Simulation summary

According to r2SCAN, MnGaSn (space group I4mm) (biaxially strained by +1.5% in the (001) plane) has a cell length a of 3.575 angstrom, a cell length c of 8.823 angstrom, a ρ of 7.166 g/cm3, an average nearest-neighbor distance of 2.852 angstrom, a minimum first-shell distance around Ga of 2.848 angstrom and a maximum first-shell Ga–neighbour separation r_max of 2.973 angstrom.
According to r²SCAN+SOC, In3BN2P2 (space group P-4m2) (biaxially strained by -0.75% in the (001) plane) has a density of states N(E) averaged over approximately EF ± 0.2 eV of 0.103 states/eV per atom, an elastic strain energy of 0.973 meV/atom and a ⟨σ∥⟩ (tension positive) of -1.227 GPa.
At the HSEsol level, La2PtAl3 (space group R-3m) (at 1 gigapascals) shows a density of states N(E) averaged over approximately EF ± 0.2 eV of 0.426 states/eV per atom.
At the HISS level, MgRuGa (space group Pmmm) shows a density of states N(E) averaged over approximately EF ± 0.2 eV of 0.287 states/eV per atom, a mean carrier speed at the Fermi energy of 7.861 10⁵ m/s, a Hill-averaged shear modulus GH of 60.29 GPa, an aggregate Young's modulus Y (VRH) of 153.9 GPa, a ν_VRH of 0.277 and a polycrystalline longitudinal sound velocity of 5.660 km/s.
At the LDA level, InB3As2Sb2 (space group R3m) shows a formation energy of 0.31 eV atom⁻¹.
At the HSE06 level, TiZrMoIr (space group F-43m) shows a density of states N(E) averaged over approximately EF ± 0.2 eV of 0.605 states/eV per atom and a mean carrier speed at the Fermi energy of 4.843 10⁵ m/s.
At the PBEsol level, Ta3Pt4Cu (space group Pmmm) (on the lattice of Ta3Ru4Cu) (remark: without LO-TO splitting) shows a top zone-centre optical mode of 255 1/cm.
At the HSE06 level, BaLaAl2O6 (space group Fm-3m) shows a calculated electronic band gap of 0.00 eV.
According to r2SCAN, RbVOBr4 (space group C2) has a bulk modulus B of 9 GPa.
According to RPA@r²SCAN, ZrNbCB (space group P4/mmm) (remark: doubtful: it includes the strain energy of another functional's geometry) has a formation energy of -0.65 eV atom⁻¹.
At the r2SCAN level, Tl3In2Cl2Br3 (space group Cm) (biaxially strained by +2.4% in the (001) plane) shows a cell volume per atom of 35.6 Å^3/atom.
At the PBEsol level, K6OPo2 (space group P-3m1) shows a lowest optical phonon frequency at Γ (imaginary shown as negative) of 43.32 1/cm.
At the PBEsol+D3 level, RbSnSb (space group P3m1) (remark: doubtful: the gap is so narrow that the bands may be inverted) shows a hole effective mass (harmonic mean over directions) of 0.179 m0.
At the r2SCAN level, Sr2Au3Pb (space group R-3m) (in the unit cell of Sr2Au3Ge) shows an average nearest-neighbor distance of 2.998 angstrom and an avg. NN distance at the Pb site (6 neighbors) of 2.839 angstrom.
At the PET-MAD-S 1.6 (machine-learned potential) level, LaAl3C3 (space group P63/mmc) shows a formation energy of -0.31 eV atom⁻¹.
At the r2SCAN level, Lu2O2Se (space group P-3m1) shows a ρ of 9.448 g/cm3, an average nearest-neighbor distance of 2.366 angstrom, a cell length a of 3.742 angstrom, a cell length c of 6.680 angstrom and an avg. NN distance at the Lu site (4 neighbors) of 2.231 angstrom. Measurements on it find a = 3.741 Å (single crystal, 100 K, single-crystal X-ray diffraction).
At the r2SCAN level, Cs2TeBr4I2 (space group C2/m) shows an avg. NN distance at the Cs site (5 neighbors) of 4.012 angstrom.
At the r2SCAN level, Ba2AlTaO6 (space group Fm-3m) (ε_[001] = +1.5%, uniaxial) shows an elastic strain energy of 1.426 meV/atom and a uniaxial tensile stress (negative in compression) of 2.520 GPa.
According to LDA, Pt8AgAu (space group P2/m) has a density of states N(E) averaged over approximately EF ± 0.2 eV of 1.421 states/eV per atom.
At the r2SCAN level, TiNbGaAl (space group Pmmm) (biaxially strained by +2% in the (100) plane) shows a lowest optical phonon frequency at Γ (imaginary shown as negative) of 167.2 1/cm.
According to r2SCAN, CsCl-type RhIn (space group Pm-3m) (-0.8% biaxial strain in the (110) plane) has a lowest optical phonon frequency at Γ (imaginary shown as negative) of 171.1 1/cm.
At the HSE06 level, Ba2CuO3 (space group Immm) (ε_[001] = +0.5%, uniaxial) shows a density of states N(E) averaged over approximately EF ± 0.2 eV of 0.089 states/eV per atom, an elastic strain energy of 0.164 meV/atom and a uniaxial tensile stress (negative in compression) of 0.556 GPa.
According to r2SCAN, Co5Al4Ge (space group P4/mmm) has a total magnetic moment per atom of 0.16 μB per atom.
At the optB88-vdW level, IrPdSi2 (space group Pmn21) shows a formation energy of -0.56 eV atom⁻¹.
According to LDA, CaInF6 (space group Fm-3m) has a ν_VRH of 0.394.
According to r2SCAN, Pd2CuSn4 (space group R-3m) (at 3 gigapascals) has a cell length a of 4.257 angstrom, a cell length c of 26.99 angstrom, a ρ of 8.835 g/cm3, an average nearest-neighbor distance of 2.646 angstrom, a minimum first-shell distance around Sn of 2.662 angstrom and a maximum first-shell Sn–neighbour separation r_max of 3.415 angstrom.
At the PBEsol+DMFT level, Na2CrOCl5 (space group Cm) shows a maximum long-time d-shell magnetic moment in the paramagnetic phase of 1.125 μB and a highest instantaneous on-site magnetic moment of the d electrons of 1.913 μB.
At the CHGNet 0.3.0+D3(BJ) (machine-learned potential) level, Ca2CdWO6 (space group R3) (remark: without LO-TO splitting) shows a top zone-centre optical mode of 769 1/cm.
According to HSE06, BaScAu2Ga2 (space group P-3m1) has a c33 of 106.1 GPa, a c44 of 18.88 GPa, a ν_VRH of 0.299, a polycrystalline longitudinal sound velocity of 3.602 km/s, a transverse acoustic velocity vT in polycrystalline form of 1.930 km/s and an elastic Debye temperature θD of 224.6 K.
According to PBEsol+DMFT, TiPtSSe3 (space group Pm) (biaxially strained by -0.75% in the (100) plane) has a maximum long-time d-shell magnetic moment in the paramagnetic phase of 0.000 μB and a highest instantaneous on-site magnetic moment of the d electrons of 1.484 μB.
According to PBEsol, MnZn3Se4 (space group P-42m) has a me* of 0.15 m0.
According to BEEF-vdW, Hf4C2AsSe (space group P-6m2) has a density of states N(E) averaged over approximately EF ± 0.2 eV of 0.322 states/eV per atom.